Simulation summary

With WC, we obtain for CsInBr2 (R-3m, no. 166) (biaxial ε∥ = +0.75%, (0001) plane) a calculated direct gap Eg,dir of 2.835 eV.

With r2SCAN, we obtain for Ba4SbBr5 (Immm) a me* of 0.47 m_e.

Calculations on ZnCd2HgS4 (P-42m, no. 111) with HSE06 yield a mean atomic volume of 24.1 Å3/atom.

When NbN (P-6m2) is measured, the volume is 10.44 Å³/atom (diffraction). With AM05, we obtain for WC-type NbN a mean atomic volume of 10.6 Å3/atom.